Calculated properties

With PBEsol, we obtain for substitutional zinc on the aluminum site (Zn_{Al}) in In₂GaAl₂As₅ (#119) (1 of 6 replaced) (remark: doubtful: it relaxed to a cell whose proportions differ from the given one's by over 8%) a calculated max. energy gap near E_F of 0.430 eV and a calculated energy separation between the highest filled and lowest empty states of 0.000 eV.
Calculations on neutral interstitial hydrogen (Hᵢ) in GaAl₆As₇ (#119) (28 atoms per supercell) with HSE06 (remark: doubtful) yield a calculated max. energy gap near E_F of 1.659 eV.
With MN15, we obtain for Au substituting for Sc (site 2 of 3) in B-type Sc2O3 (C2/m) (1 in 12) a calculated max. energy gap near E_F of 6.003 eV and a calculated energy separation between the highest filled and lowest empty states of 6.003 eV. When undoped Sc2O3 (cubic, Ia-3) is measured, the band gap is 6.0 eV.
With HSE06, we obtain for substitutional sodium on the indium site (Na_{In}) in TlSe-type In₀.₅Ga₀.₅Te (1 of 8 replaced) a calculated max. energy gap near E_F of 0.645 eV and a calculated energy separation between the highest filled and lowest empty states of 0.645 eV.
Calculations on substitutional silicon on the gallium site (Si_{Ga}) (site 4 of 7) in Ga₇AlSe₇S (#156) (1 of 21 replaced) with LDA (remark: doubtful) yield a calculated max. energy gap near E_F of 0.526 eV.
Calculations on MoO3-II (P21/m) with DD-r2SCANH yield a calculated max. energy gap near E_F of 3.612 eV and a calculated energy separation between the highest filled and lowest empty states of 3.612 eV. Measurements on MoO3 (orthorhombic alpha-MoO3, Pnma) find a band gap of 3.2 eV.
Calculations on substitutional strontium on the magnesium site (Sr_{Mg}) (3-fold site) in hexagonal magnesium boron nitride (1 of 24 replaced) with SCAN0 yield a calculated max. energy gap near E_F of 2.120 eV and a calculated energy separation between the highest filled and lowest empty states of 2.120 eV.
Calculations on RbH (Pm-3m) with DD-r2SCANH yield a calculated max. energy gap near E_F of 4.623 eV and a calculated energy separation between the highest filled and lowest empty states of 4.623 eV. Experiment gives RbH (Fm-3m) a band gap of 4.91 eV (powder, optical transmission).
Calculations on Na substituting for Ca in CaSnO3 (R-3) (1 in 8) with AM05 yield a calculated max. energy gap near E_F of 3.210 eV and a calculated energy separation between the highest filled and lowest empty states of 0.000 eV. Measurements on undoped CaSnO3 (R-3) find a band gap of 4.4 eV (powder, optical absorption).
Calculations on Cr substituting for Hf in 1T-HfS2 (P-3m1) (1 in 9) with LDA (remark: doubtful: the moment doesn't fit the electron count, so bands are partly filled on this k-mesh) yield a calculated max. energy gap near E_F of 0.405 eV and a calculated energy separation between the highest filled and lowest empty states of 0.000 eV. As measured, undoped HfS2 (P-3m1) has a band gap of 1.9 eV.
With HISS, we obtain for CaFeOSe (#4) a calculated max. energy gap near E_F of 3.837 eV, a calculated energy separation between the highest filled and lowest empty states of 3.837 eV and a maximum local spin moment of 3.360 Bohr magnetons. When CaFeOSe (Cmc21) is measured, the ordered moment is 3.52 μB (for Fe, 5 K, powder neutron diffraction). When CaFeOSe (orthorhombic layered, corner-shared FeSe2O2 tetrahedra, Pnma) is measured, the band gap is 1.83 eV (single crystal, 300 K, single-crystal optical absorption).
With vdW-DF-cx, we obtain for substitutional chlorine on the bromine site (Cl_{Br}) (site 2 of 4) in AlBr₄ (#2) (with 4.17% chlorine) a calculated max. energy gap near E_F of 1.852 eV and a calculated energy separation between the highest filled and lowest empty states of 1.852 eV.
With MN12-SX, we obtain for SiGe (R3) a calculated max. energy gap near E_F of 0.778 eV and a calculated energy separation between the highest filled and lowest empty states of 0.778 eV. Experiment gives Si0.5Ge0.5 (alloy, amorphous) an optical gap of 1.45 eV (film, hydrogenated a-Si,Ge:H, about 50 at.% Ge, glow discharge, Tauc plot).
With HSE06, we obtain for MgZn₂WO₆ (#146) a calculated max. energy gap near E_F of 4.183 eV and a calculated energy separation between the highest filled and lowest empty states of 4.183 eV.
Calculations on a neutral selenium vacancy (V_{Se}) in Y₂SSeH₂ (#164) (24 atoms per supercell) with LDA yield a calculated max. energy gap near E_F of 0.760 eV and a calculated energy separation between the highest filled and lowest empty states of 0.654 eV.
Calculations on a neutral Pb-on-Sn antisite in Sr2PbSnO6 (P21/c) (40-atom cell) with PBE0 yield a calculated max. energy gap near E_F of 2.695 eV and a calculated energy separation between the highest filled and lowest empty states of 2.695 eV.